First-principles data

formula & space group & system & method & result & measured \\
\hline
aluminum chloride AlCl3 & R-3 & 2D sheet, 3L & optB88-vdW & electron affinity 2.64 eV & - \\
zirconium niobium carbide Zr5NbC6 & C2/m & - & PET-OMat-S (machine-learned potential) & lowest optical phonon at the zone centre (negative if imaginary) 167.6 cm⁻¹ & - \\
Zr2PtGa3 & P63/mmc & - & r²SCAN+SOC & density of states within about 0.4 eV of the Fermi level 0.707 states/eV per atom & - \\
PbSnSTe(010) surface & P2_1/m & 6.5 Å thick layer & DFT-PBEsol & ionization potential 4.39 eV & - \\
Sr2CdTeO6 & C2/m & - & r²SCAN+D4 & formation energy -2.22 eV/atom & - \\
L12 PtCu3 & - & Ca_Cu defect, 1-in-24 replacement & DFT-HSE06 & density of states within about 0.4 eV of the Fermi level 0.209 states/eV per atom & - \\
alpha-Zr2N2S & - & P_N defect, 1-in-12 replacement & DSH & theoretical widest gap near the Fermi level 0.940 eV; theoretical gap between filled and empty levels 0.940 eV & Zr2N2S (P63/mmc): optical gap = 2.9 eV (film, nanostructure, 99 nm, ellipsometry) \\
rubidium sodium thorium oxide Rb2Na2ThO4 & C2/m & Pb_Na defect, 1-in-6 replacement & r²SCAN+rVV10 & substitution energy 1.36 eV & - \\